* HfZrO4 in Cmmm, -2% biaxial strain in the (001) plane: DFT (PBEsol) first-shell O bond distance (max.) 2.090 Å, strain along the (001) plane normal 1.389 %
* TiMoRu3Co3 in #99: TPSS calculated band gap Eg 0.00 eV
* Heusler TiCo2Mn in #225: DFT (PBE) (remark: doubtful) electron spin polarization in an energy window around EF 61.42 %
* HfSnS4 in P3m1: PBE+D3(BJ) volume per atom 22.2 A^3/atom
* InGaS3 in #8, +1.5% biaxial strain parallel to (010): DFT-LDA cell parameter a 15.77 Å, b 3.687 Å, unit cell dimension c 7.329 Å, calculated density 4.476 g/cm3, average distance from each atom to its closest neighbor 2.388 Å, shortest S–X distance (X in the first shell) 2.295 Å
* In3GaN4 in #6, -0.75% biaxial strain parallel to (001): DFT (PBE) cell parameter a 5.616 Å, b 3.458 Å, unit cell dimension c 6.102 Å, calculated density 6.591 g/cm3, average distance from each atom to its closest neighbor 2.069 Å, shortest N–X distance (X in the first shell) 1.963 Å
* TiTa in Cmmm, +3% uniaxial strain along [100], other dimensions held: DFT (PBE) DOS near EF (about ±0.2 eV) 1.801 states/eV per atom, average electron speed at the Fermi level 3.491 10⁵ m/s
* PbSnNSb in P3m1: DFT (PBE) DOS near EF (about ±0.2 eV) 0.308 states/eV per atom, average electron speed at the Fermi level 10.02 10⁵ m/s
* Ta4NiAl11 in #21, -1% biaxial strain parallel to (001): SevenNet-0 (machine-learned potential) volume per atom 15.5 A^3/atom
* LaRh3B in #221: MACE-MPA-0 (machine-learned potential) (remark: without LO-TO splitting) ω_max(Γ) 413 cm-1
* K2NiF4-type Sr2MoO4: DFT (PBE) formation energy -2.63 eV/atom
* Sb2Te in #64, at p = 6 GPa: PET-OMat-S (machine-learned potential) volume per atom 27.4 A^3/atom
* 2H-germanium, +1.6% [11-20] uniaxial strain: Tersoff (force field) (remark: without LO-TO splitting) ω_max(Γ) 329 cm-1 [expt.: unstrained Ge (4-layer polytype, P63/mmc): highest zone-centre phonon 299 cm⁻¹ (powder, Raman)]
* gold in #139: DFT (PBEsol) volume per atom 17.1 A^3/atom [expt.: Au (Fm-3m): volume 16.88 Å³/atom (293 K, diffraction)]
* SnWO5 in #26, +2% [001] uniaxial strain: MACE-MPA-0 (machine-learned potential) volume per atom 17.6 A^3/atom
* TaVC2 in #123, at p = 5 GPa: DFT (PBEsol) DOS near EF (about ±0.2 eV) 0.481 states/eV per atom, average electron speed at the Fermi level 5.396 10⁵ m/s